Calculated properties

As measured, PtS (P42/mmc) at ambient pressure has a volume of 18.36 Å³/atom (diffraction). With DFT (PBEsol), we obtain for PtS (P42/mmc) (at 16 GPa) a volume of 16.6 Å³ per atom. Calculations on tetragonal ScInN2 (#129) with r2SCAN meta-GGA yield a hole mass (harmonic mean over directions) of 0.508 m_e. Calculations on tetragonal RuRhAl2 (#123) (1:1 superlattice) with DFT (PBE) yield a volume of 13.5 Å³ per atom. With AM05, we obtain for B2 ScCd (Pm-3m) a density of states within about 0.2 eV of the Fermi level of 1.080 states/eV per atom and a mean Fermi velocity of 3.233 10⁵ m/s.